URhGe2 (Immm): calculated and measured properties

Net moment: calculated: r2SCAN 0 μB/atom | measured: 0.192 μB (saturation moment per atom, single crystal, 2 K, SQUID magnetometry)